Simulation summary

| Crystal | Symmetry | Case | Method | Remark | Result | experiment |
|---|---|---|---|---|---|---|
| hexagonal Rh3W (10-11) surface | P6_3/mmc, no. 194 | film 9.6 angstroms in thickness | PET-OMAD-S (machine-learned potential) | - | surface formation energy 2.93 J m-2 | - |
| monoclinic GaCrF4 | C2/c, no. 15 | lead substituting for gallium (PbGa), 1 of 6 replaced | PBEsol | - | total magnetization of the cell 19 μ_B; maximum local spin moment 2.650 μ_B | - |
| NbRh | P21/m | (010) surface, 11.4 Å film | HSE06 | - | vacuum work function 4.46 eV | - |
| simple cubic Po (311) surface | - | film 11.9 angstroms in thickness | SOGGA | - | D(E) averaged from about 0.2 eV below to about 0.2 eV above EF 0.505 states/eV per atom | - |
| α-Si3N4 | P31c | Se substituting for Si (site 1 of 2), 1 in 12 | r2SCAN | - | lattice constant a 7.822 Å; cell length c 5.688 Å; average nearest-neighbor distance at the 4-coordinate dopant site 1.959 Å; lattice volume change on a per-atom basis 3.369 % | - |
| monoclinic BiSr4Br5 | C2/m, no. 12 | neutral bromine monovacancy (VBr) (site 2 of 3), periodic cell with 30 atoms | AM05 | doubtful: a missing or small moment may come from starting with too little spin, or none | total magnetization of the cell 0.000 μ_B; maximum local spin moment 0.000 μ_B | - |
| orthorhombic AlSc3O6 | Cmc2_1, no. 36 | chlorine substituting for oxygen (ClO) (site 2 of 4), 1 of 24 replaced | r2SCAN | - | energy of substitution 5.72 eV | - |
| BaZnCl4 | Pbcn | (001) surface, 6.8 Å film | vdW-DF2 | - | conduction band minimum below the vacuum level 3.65 eV | - |
| trigonal Al2NbZr3C2 | P3m1, no. 156 | - | PBEsol | - | lowest zone-center optical phonon frequency (negative if imaginary) 73.02 1/cm | - |
| orthorhombic ordered Mg0.4Cd0.6S | Imm2, no. 44 | - | HISS+SOC | - | calculated direct band gap 3.219 eV | - |
| alpha-quartz SiO2 | P3221 | Na substituting for Si, 16.7% Na | r2SCAN | doubtful: the cell's symmetry or starting geometry may have kept it from a lower structure | lattice constant a 4.890 Å; cell length c 6.280 Å; average nearest-neighbor distance at the 4-coordinate dopant site 2.298 Å; lattice volume change on a per-atom basis 14.31 % | - |
| monoclinic PdCo4Mn (110) surface | P2/m, no. 10 | film 8.9 angstroms in thickness | PBEsol | - | surface formation energy 2.45 J m-2 | - |
| tetragonal ordered Ba0.8Ca0.2F2 | I4/m, no. 87 | - | PET-MAD-S 1.6 (machine-learned potential) | - | V/N 18.4 Å3/atom | - |
| BaMgO2 | P4/nmm | (100) surface, 9.8 Å film | r2SCAN+D4 | - | calculated direct band gap 3.295 eV | - |
| Ca4YSe5 | I4/mmm | - | HISS | - | calculated energy band gap 0.00 eV | - |
| tetragonal InCs3Br4 | I4/mmm, no. 139 | - | PBEsol | - | V/N 43.5 Å3/atom | - |
| orthorhombic CuAgCa4N2 | Amm2, no. 38 | - | PBEsol | - | V/N 19.1 Å3/atom | - |
| rhombohedral GaIn3P2Sb2 (11-20) surface | R3m, no. 160 | film 4.3 angstroms in thickness | PBEsol | - | surface formation energy 0.44 J m-2 | - |
| orthorhombic Al3Ca2 (100) surface | Fdd2, no. 43 | film 12.7 angstroms in thickness | PBEsol | - | vacuum work function 3.14 eV | - |
| orthorhombic Ga12FeMn | Amm2, no. 38 | neutral gallium monovacancy (VGa) (next to 1 Fe, 9 Ga and 1 Mn), periodic cell with 28 atoms | HSE06 | doubtful: a label or description may not fit the structure that was computed | D(E) averaged from about 0.4 eV below to about 0.4 eV above EF 0.229 states/eV per atom | - |
| rhombohedral NiPtFe2 (11-20) surface | R-3m, no. 166 | film 5.2 angstroms in thickness | MACE-MPA-0 (machine-learned potential) | - | surface formation energy 1.98 J m-2 | - |
| tetragonal GaMn2Mo (110) surface | P4/mmm, no. 123 | film 4.2 angstroms in thickness | r2SCAN | doubtful | magnetization M 1.31 μB/atom | - |
| tetragonal SnZnCu2Se4 | I-42m, no. 121 | molybdenum substituting for tin (MoSn), 1 of 5 replaced | HISS | - | calculated widest band gap in the vicinity of the Fermi level 1.401 eV; calculated energy separation between the highest filled and lowest empty states 1.401 eV; total magnetization of the cell 2 μ_B; maximum local spin moment 1.636 μ_B | undoped SnZnCu2Se4 (I-4): band gap 1.0 eV |
| cubic Zn2PtZr (110) surface | F-43m, no. 216 | film 8.9 angstroms in thickness | HSE06 | - | D(E) averaged from about 0.2 eV below to about 0.2 eV above EF 0.512 states/eV per atom | - |
| hexagonal SnHf4C2Se | P-6m2, no. 187 | bromine substituting for selenium (BrSe), 1 of 4 replaced | PBEsol | doubtful | energy of substitution 1.24 eV | - |
| tetragonal MgBa2S2I2 (100) surface | I4/mmm, no. 139 | film 7.4 angstroms in thickness | vdW-DF3-opt1 | - | calculated direct band gap 2.033 eV | - |
| InCrS3 | Cmc21 | - | rVV10 | - | V/N 21.1 Å3/atom | - |
| tetragonal SnMgRb2Te4 | I-42m, no. 121 | - | LDA | - | electron effective mass 0.32 m0 | - |
| monoclinic AlGaB2P4 (010) surface | Cm, no. 8 | film 8.7 angstroms in thickness | r2SCAN | - | ⟨dNN⟩ 2.055 Å; slab thickness between the outermost nuclei 7.631 Å; shortest interatomic distance d_min 1.918 Å | - |
| Ga4SeS3 | C2/m | sheet, 1 layer | rVV10 | - | electron effective mass 0.19 m0 | - |
| hexagonal BaGeAs (11-20) surface | P-6m2, no. 187 | film 9.2 angstroms in thickness | PBEsol | - | calculated energy band gap 0.00 eV | - |
| monoclinic Ta2Zn3O8 | C2/c, no. 15 | germanium substituting for zinc (GeZn) (site 1 of 2), 1 of 6 replaced | r2SCAN | - | energy of substitution 2.24 eV | - |